Computed values

When the (100) AlGa4P5 surface (#44) (d_slab = 7.8 Å) is calculated with SCAN, the VBM depth below vacuum is 5.7 eV.

When the (100) O4TiZr surface (#51) (d_slab = 5.8 Å) is calculated with DFT (PBEsol), the electron affinity (EA) is 4.2 eV.

We ran PBE+rVV10L on the (11-20) surface of CoCu (R-3m) (7.5 Å film) and found that its work function φ is 4.5 eV.

We ran DFT-LDA on the (11-20) Ga2GeTe surface (#160) (d_slab = 6.2 Å) and found that its average distance from each atom to its closest neighbor is 2.505 Å, its slab thickness between the outermost nuclei is 4.892 Å and its smallest interatomic separation is 2.437 Å.

When HfSi2Zr (#11) is calculated with DFT (PBE) (remark: without LO-TO splitting), the highest phonon wavenumber at q = 0 (without LO–TO splitting) is 392 cm-1.

When a sheet of Mo2S3Se (P21/m) (1 layer) is calculated with r2SCAN+D3(BJ), the enthalpy of formation is -0.9 eV per atom.

We ran LAK on a Te atom occupying a Br lattice site in BrCl2Li3 (#12) (1 out of 5) and found that its cell spin magnetic moment is 1 μ_B and its max. atomic spin moment ms is 0.438 μ_B.

We ran DFT (PBEsol) on Al3GaLi4O8 (#5) (remark: doubtful) and found that its harmonic mean of the directional hole effective masses is 2.342 m_e.

When WMoN2 (P3m1) is calculated with DFT (PBE), the cell parameter a is 2.938 Å, the c is 6.358 Å, the ρ_calc is 10.75 g/cm3, the average distance from each atom to its closest neighbor is 1.994 Å and the smallest interatomic separation is 1.986 Å.

When B2 TaW is calculated with PET-OMat-S (machine-learned potential), the atomic volume is 17 Å³/atom.

When a two-dimensional crystal of Se2Te2TiZr (#6) (1-layer slab) is calculated with PBE+D3(BJ), the cleavage energy Ecl is 0.5 J/m².

We ran DFT (PBE) on a Sb atom occupying a Se lattice site in CuRb5Se3 (#157) (1 out of 9) and found that its energy of substitution is 2.2 eV.

We ran DFT (PBEsol) on neutral Hf on the Cu site in C11b CuHf2 ((001) biaxial strain ε = -1%, 27-atom cell, Cu-rich limit) and found that its defect formation energy is 2.7 eV.

We ran HSE06+D3(BJ) on γ-ClCu and found that its calculated direct band gap is 2.340 eV. Experimentally, it has a band gap of 3.4 eV.

When the (100) surface of SnSi3 (C2/m) (9.9 Å film, hydrogen-capped) is calculated with HSE06@PBE, the calculated band gap is 1.6 eV.

When the (100) CoFe2Ni surface (#119) (d_slab = 5.2 Å) is calculated with DFT (PBEsol), the mean density of states in a window of roughly ±0.2 eV centred on EF is 1.088 states/eV per atom, the spin polarization near the Fermi level is -65.58 % and the max. atomic spin moment ms is 2.868 μ_B.

When C3NbTa2 (#71) is calculated with DFT (PBEsol), the mean nearest-neighbour (NN) distance of niobium for a coordination number of 6 is 2.232 Å.

We ran r2SCAN+rVV10 on a P atom occupying a S lattice site (site 1 of 5) in Hf2S5Se3Sn2 (#1) (1 out of 10) (remark: doubtful: it includes the strain energy of another functional's geometry) and found that its energy of substitution is 2.9 eV.

We ran RPBE on MgO4Zn3 (#221) and found that its atomic volume is 10 Å³/atom.

We ran optB88-vdW on a sheet of SnO (Pnma) (4 layers) and found that its electron affinity (EA) is 3.3 eV. In experiments on SnO (P4/nmm), the electron affinity is 3.8 eV (printed film about 4 nm thick, UPS).

When Zn at a substitutional site in black As (1 out of 24) is calculated with DFT (r2SCAN) (remark: doubtful), the mean density of states in a window of roughly ±0.4 eV centred on EF is 0.168 states/eV per atom.

When BaGe3 (R-3m) is calculated with DFT (r2SCAN), the ρ_calc is 5.811 g/cm3, the average distance from each atom to its closest neighbor is 2.869 Å, the cell parameter a is 6.822 Å, the c is 22.67 Å and the mean nearest-neighbour (NN) distance of germanium for a coordination number of 12 is 3.274 Å.

We ran PET-OMat-S (machine-learned potential) on RuCoNiAl6 (P3m1) and found that its atomic volume is 16 Å³/atom.

We ran MACE-MPA-0 (machine-learned potential) on a neutral B vacancy in Be2TaVB2 (P-6m2) (24-atom cell, from the pure elements) and found that its defect formation energy is 2.7 eV.